First-principles data

1. thallium manganese chloride (space group Pnma): r2SCAN+U+rVV10 and HSE06 electronic permittivity 3.82, ionic permittivity 8.32, refractive index 1.95, birefringence 0.023, reflectance below the gap 0.104, electronic polarisability 14.2 Å³ per formula unit [experimental value: TlMnCl3 (G0, cubic perovskite, Pm-3m): refractive index = 1.9459 (at 577 nm, 337 K)]
2. BiMnSe2I (space group C2/m): hybrid DFT (HSE06) electronic permittivity 9.14, refractive index 3.02, birefringence 0.428, reflectance below the gap 0.253, electronic polarisability 23.9 Å³ per formula unit
3. Li4Zn(NH2)6 (space group C2221): hybrid DFT (HSE06) electronic permittivity 2.61, refractive index 1.62, birefringence 0.057, reflectance below the gap 0.055, electronic polarisability 15.6 Å³ per formula unit
4. Ca2InGaS5 (space group Cmc21): hybrid DFT (HSE06) electronic permittivity 5.56, refractive index 2.36, birefringence 0.072, reflectance below the gap 0.164, electronic polarisability 28.0 Å³ per formula unit
5. AgGaTeSe (space group I212121): r2SCAN and r2SCAN+rVV10 electronic permittivity 8.82, ionic permittivity 2.61, refractive index 2.97, birefringence 0.008, reflectance below the gap 0.246, electronic polarisability 18.8 Å³ per formula unit
6. Ba6PdSe5 (space group C2/m): r2SCAN and r2SCAN+rVV10 electronic permittivity 5.53, ionic permittivity 7.32, refractive index 2.35, birefringence 0.002, reflectance below the gap 0.163, electronic polarisability 61.5 Å³ per formula unit
7. AgAuIn2O4 (space group P-6m2): hybrid DFT (HSE06) electronic permittivity 4.98, refractive index 2.23, birefringence 0.133, reflectance below the gap 0.145, electronic polarisability 16.1 Å³ per formula unit
8. α-selenium dioxide: r2SCAN and r2SCAN+rVV10 electronic permittivity 3.92, ionic permittivity 5.98, refractive index 1.98, birefringence 0.226, reflectance below the gap 0.108, electronic polarisability 5.12 Å³ per formula unit [experimental value: refractive index = 1.76 (at 589 nm), size of the birefringence = 0.03 (at 589 nm)]
9. Sr6CdSn(BO3)6 (space group R-3): DFT (r2SCAN) electronic permittivity 3.08, ionic permittivity 7.71, refractive index 1.76, birefringence 0.023, reflectance below the gap 0.075, electronic polarisability 39.0 Å³ per formula unit
10. Cu2GaBS4 (space group I-4): DFT (r2SCAN) electronic permittivity 7.51, ionic permittivity 2.00, refractive index 2.74, birefringence 0.011, reflectance below the gap 0.217, electronic polarisability 21.3 Å³ per formula unit
11. 2H-AgFeO2 (space group P63/mmc): r2SCAN+U and HSE06 electronic permittivity 6.12, ionic permittivity 7.35, refractive index 2.47, birefringence 0.132, reflectance below the gap 0.180, electronic polarisability 7.52 Å³ per formula unit
12. zircon-type neodymium vanadate: hybrid DFT (HSE06) electronic permittivity 3.72, refractive index 1.93, birefringence 0.190, reflectance below the gap 0.101, electronic polarisability 9.90 Å³ per formula unit
13. Sr6Y2Al4O15 (space group C2): hybrid DFT (HSE06) electronic permittivity 3.13, refractive index 1.77, birefringence 0.017, reflectance below the gap 0.077, electronic polarisability 38.5 Å³ per formula unit
14. SrMn3(PO4)3 (space group Imma): r2SCAN+U and PBEsol+U electronic permittivity 4.07, ionic permittivity 5.67, refractive index 2.02, birefringence 0.391, reflectance below the gap 0.114, electronic polarisability 28.7 Å³ per formula unit
15. double perovskite Ca2CrSbO6: hybrid DFT (HSE06) electronic permittivity 4.00, refractive index 2.00, birefringence 0.008, reflectance below the gap 0.111, electronic polarisability 13.7 Å³ per formula unit
16. SrGeV2O8 (space group C2/c): DFT (r2SCAN) electronic permittivity 3.61, ionic permittivity 5.77, refractive index 1.90, birefringence 0.091, reflectance below the gap 0.096, electronic polarisability 18.3 Å³ per formula unit
17. CsTbZnSe3 (space group Cmcm): r2SCAN and r2SCAN+rVV10 electronic permittivity 5.09, ionic permittivity 5.47, refractive index 2.26, birefringence 0.314, reflectance below the gap 0.149, electronic polarisability 24.5 Å³ per formula unit
18. red zinc diphosphide: hybrid DFT (HSE06) electronic permittivity 8.29, refractive index 2.88, birefringence 0.117, reflectance below the gap 0.235, electronic polarisability 9.97 Å³ per formula unit [experimental value: refractive index = 3.115 (single crystal, at 632.8 nm, along c, 293 K)]
19. Na2Cu2Si4O11·2H2O (space group P-1): r2SCAN and HSE06 (remark: has imaginary modes) electronic permittivity 2.57, refractive index 1.60, birefringence 0.055, reflectance below the gap 0.054, electronic polarisability 22.3 Å³ per formula unit, highest polar longitudinal frequency 3820 cm-1
20. Er2Cu2O5 (space group Pna21): r2SCAN and HSE06 electronic permittivity 4.00, ionic permittivity 8.06, refractive index 2.00, birefringence 0.108, reflectance below the gap 0.111, electronic polarisability 13.6 Å³ per formula unit
21. CoGeF6 (space group R-3): r2SCAN+U and HSE06 electronic permittivity 2.19, ionic permittivity 3.03, refractive index 1.48, birefringence 0.008, reflectance below the gap 0.038, electronic polarisability 6.45 Å³ per formula unit
22. Y2FeCrO6 (space group P21/c): r2SCAN+U and HSE06 electronic permittivity 4.81, ionic permittivity 15.1, refractive index 2.19, birefringence 0.047, reflectance below the gap 0.140, electronic polarisability 14.9 Å³ per formula unit
23. Ca3InP3 (space group Pnma): DFT (r2SCAN) electronic permittivity 8.25, ionic permittivity 9.68, refractive index 2.87, birefringence 0.056, reflectance below the gap 0.234, electronic polarisability 28.5 Å³ per formula unit
24. SiN2 (space group Pa-3): DFT (r2SCAN) electronic permittivity 5.20, ionic permittivity 5.45, refractive index 2.28, birefringence 0.000, reflectance below the gap 0.152, electronic polarisability 3.05 Å³ per formula unit